DFT results

Ag₂AuPt (112̄0) surface (space group #166), film thickness 8.4 Å by optB88-vdW => computed electronic band gap 0.00 eV
Hf₂O₈TiW (001) surface (space group #71), film thickness 10.1 Å by DFT-r2SCAN => computed electronic band gap 0.00 eV
KLaS₂ (112̄0) surface (space group #166), film thickness 4.2 Å by DFT (LDA) => computed electronic band gap 2.80 eV [expt.: KLaS2 (R-3m): optical gap = 3.82 eV (at room temperature, from the photoluminescence excitation spectrum, on a lightly Eu-doped single crystal)]
RbKZn2P2 (space group P-3m1), (11-20) surface, 6.1 Å film by HSE12 => computed electronic band gap 2.08 eV
GeInLa₃ (110) surface (space group #69), film thickness 8.7 Å by HISS => computed electronic band gap 0.00 eV
Ag₃MgZn₃ (101̄0) surface (space group #176), film thickness 13.0 Å by DFT-HSE06 => computed electronic band gap 0.00 eV
Fe₄Hf₅Zn (110) surface (space group #123), film thickness 8.8 Å by vdW-DF3-opt1 => computed electronic band gap 0.00 eV
Al₂NiTi (110) surface (space group #123), film thickness 8.0 Å by DFT-HSE06 => computed electronic band gap 0.00 eV
Hf₃S₂SeTe₃ (space group #146) by HSEsol => computed electronic band gap 0.26 eV
CuHf₄Zn (101) surface (space group #124), film thickness 5.9 Å by DFT-HSE06 => computed electronic band gap 0.00 eV
Cd₂Hg₃S₆Se₂Zn₃ (space group #1) by DFT-HSE06 => computed electronic band gap 1.55 eV
ScCuIn (space group P-62m), (10-10) surface, 6.3 Å film by DFT-r2SCAN => computed electronic band gap 0.00 eV
IrRhSn (space group #62) by DFT-r2SCAN => computed electronic band gap 0.00 eV
ClHORb₂ (010) surface (space group #11), film thickness 8.8 Å by sX-LDA => computed electronic band gap 4.44 eV
RbSTl (space group #156) by HISS => computed electronic band gap 2.36 eV
AlZn₃Zr₄ (110) surface (space group #123), film thickness 8.6 Å by DFT-HSE06 => computed electronic band gap 0.00 eV
Hf₂SSe₃ (space group #11), 2D sheet, 2 layers thick by TASK => computed electronic band gap 1.56 eV [expt.: bulk Hf2SSe3 (alloy, P-3m1): band gap = 1.35 eV (300 K, optical absorption edge)]
Al₅Co₂NiRu₂ (112̄0) surface (space group #166), film thickness 6.1 Å by HSE12s => computed electronic band gap 0.00 eV
CsI₂Li (001) surface (space group #129), film thickness 10.5 Å by HISS => computed electronic band gap 4.84 eV
Ni₃Rb₂S₄ (110) surface (space group #69), film thickness 5.0 Å by HISS => computed electronic band gap 1.03 eV
chalcopyrite CdSb₂Sn (110) surface, film thickness 18.4 Å by DFT-r2SCAN => computed electronic band gap 0.35 eV
AsGaIn₄P₄ (100) surface (space group #44), film thickness 8.2 Å by DFT-PBEsol => computed electronic band gap 1.06 eV
Cu3AgGe4P4S4 (space group R3m) by DFT-r2SCAN => computed electronic band gap 0.00 eV
Ti2S3Se (space group Pm) by mBEEF => computed electronic band gap 0.00 eV